Calculated properties

crystal & symmetry & case & expt. & theory & remark & result \\
\hline
MgCdZn$_{2}$Te$_{4}$ & I$\bar{4}$ & point defect Va$_\text{Cd}^{×}$, 40-atom cell & - & MVS & - & calculated largest gap near E$_{F}$ 2.919 eV; calculated ε(lowest unoccupied) − ε(highest occupied) 0.000 eV \\
Al6C3N2 & R-3m & Co substituting for Al (next to 3 C), 1 in 18 & - & HSE & doubtful & calculated largest gap near E$_{F}$ 0.508 eV; total magnetic moment per cell 2 μB \\
LaLuO3 & R-3 & neutral La-on-Lu antisite, 30-atom cell & LaLuO3 (Pnma): optical gap = 5.6 eV (at an unstated temperature, on a single crystal) & PBE0-1/3 & - & calculated largest gap near E$_{F}$ 6.895 eV; calculated ε(lowest unoccupied) − ε(highest occupied) 6.895 eV \\
BaRuSbO$_{6}$ & P312 & point defect Ba$_\text{i}^{×}$, 27-atom cell & - & B3PW91 & doubtful & calculated largest gap near E$_{F}$ 1.644 eV \\
HfZr3S6Se2 & P2/m & Te substituting for Se, 25% Te & - & HSE06+D3(BJ) & - & calculated largest gap near E$_{F}$ 0.590 eV; calculated ε(lowest unoccupied) − ε(highest occupied) 0.590 eV \\
YScAl$_{2}$N$_{4}$ & P2/m & point defect Al$_\text{Y}^{×}$, 32-atom cell & - & GGA-PBEsol & - & calculated largest gap near E$_{F}$ 0.905 eV; calculated ε(lowest unoccupied) − ε(highest occupied) 0.905 eV \\
Li$_{7}$TaO$_{6}$ & R3 & point defect As$_\text{Li}$ (site 1 of 3), 1 in 14 & - & optB88-vdW & - & calculated largest gap near E$_{F}$ 1.968 eV; calculated ε(lowest unoccupied) − ε(highest occupied) 1.968 eV \\
TiSn$_{3}$S$_{2}$Se$_{6}$ & P3m1 & - & - & r2SCAN+rVV10 & - & calculated largest gap near E$_{F}$ 0.272 eV; calculated ε(lowest unoccupied) − ε(highest occupied) 0.272 eV \\
CZTS & Pmn2$_{1}$ & point defect Nb$_\text{Sn}$, 1 in 4 & - & HSE & doubtful & calculated largest gap near E$_{F}$ 1.058 eV \\
In$_{5}$Al$_{3}$As$_{8}$ & Pm & point defect Va$_\text{In}^{×}$ (site 5 of 5), 32-atom cell & - & HSE & - & calculated largest gap near E$_{F}$ 0.855 eV; calculated ε(lowest unoccupied) − ε(highest occupied) 0.000 eV \\
Cd$_{5}$Zn$_{5}$S$_{8}$Te$_{2}$ & P1 & point defect Tl$_\text{Cd}$ (site 5 of 5), 1 in 10 & - & HSE & doubtful: the run may have ended in a false, metastable or unconverged electronic or spin state & calculated largest gap near E$_{F}$ 0.792 eV; calculated ε(lowest unoccupied) − ε(highest occupied) 0.000 eV; total magnetic moment per cell 0.000 μB; largest atomic spin magnetic moment 0.000 μB \\
Ag2S2O7 & P-1 & Cu substituting for Ag (5-fold site), 1 in 8 & - & HSE & - & calculated largest gap near E$_{F}$ 3.511 eV; calculated ε(lowest unoccupied) − ε(highest occupied) 3.511 eV \\
titanite-type CaGe$_{2}$O$_{5}$ & C2/c & point defect Cr$_\text{Ge}$ (6-fold site), 1 in 8 & - & HSE & - & calculated largest gap near E$_{F}$ 2.873 eV; calculated ε(lowest unoccupied) − ε(highest occupied) 2.873 eV; total magnetic moment per cell 2 μB; largest atomic spin magnetic moment 1.815 μB \\
MgCd5ZnTe7 & R3m & S substituting for Te (site 5 of 7), 1 in 21 & - & HSE & - & calculated largest gap near E$_{F}$ 1.587 eV; calculated ε(lowest unoccupied) − ε(highest occupied) 1.587 eV \\
CdHg$_{2}$Zn$_{2}$Te$_{5}$ & Cm & point defect Va$_\text{Te}^{×}$ (site 4 of 5), 30-atom cell & - & HSE & - & calculated largest gap near E$_{F}$ 0.763 eV; calculated ε(lowest unoccupied) − ε(highest occupied) 0.763 eV \\
H$_{2}$MnPCO$_{6}$ & C2/m & point defect As$_\text{P}$, 1 in 4 & - & TM & - & calculated largest gap near E$_{F}$ 1.891 eV; calculated ε(lowest unoccupied) − ε(highest occupied) 1.891 eV \\